Compound, Space group, System, experimental value, Theory, Remark, Average volume per atom [Å3/atom]
wolframite indium tantalate, -, -0.5% biaxial strain in the (001) plane, unstrained InTaO4 (P2/c): volume = 11.98 Å³/atom (diffraction), r²SCAN, -, 12.0
palladium dioxide (PdO2), P-3m1, -, -, LDA+U, -, 10.5
SrCa5P3At3, Cm, at 6 GPa, -, r²SCAN, -, 27.8
TiWGe, I4mm, -, -, MS0, -, 15.3
CuAlSe2, P3m1, -, CuAlSe2 (I-42d): volume = 21.54 Å³/atom (diffraction), PET-MAD-S 1.6 (machine-learned potential), -, 21.9
Ba-Au-Sn compound BaAuSn3, I4mm, -, "volume = 27.75 Å³/atom (293 K, diffraction)", SevenNet-l3i5 (machine-learned potential), -, 29.5
Ga3AlPN3, Pm, +1.6% uniaxial strain along [100], -, SG4, -, 13.1
Mg-Hf-Au compound MgHf2Au3, P4/mmm, at 10 GPa, -, N12, -, 17.1
Pb2AlTaO6 (lead aluminum tantalum oxide), Fm-3m, -, -, LDA, -, 11.7
Hg4SSe2Te, Pmm2, -, -, LDA, -, 28.6
Mn-Co-Pt compound Mn2CoPt9, P-3m1, -, -, GGA-PBEsol, not the ground state, 14.4
BeGeN2, I-42d, -, -, PET-OMat-S (machine-learned potential), -, 9.4
Ir-Co-Al compound Ir2CoAl4, R-3m, -, -, r²SCAN+rVV10, -, 14.2
HfTaGaC (hafnium tantalum gallium carbide), P-3m1, +1% biaxial strain in the (11-20) plane, -, r²SCAN, -, 15.4
zinc-blende gallium nitride, F-43m, -, GaN (P63mc): volume = 11.52 Å³/atom (diffraction), r²SCAN+D3(BJ), -, 11.3
sodium tetrathiotantalate (Na3TaS4), I-42m, -, -, r²SCAN, -, 28.1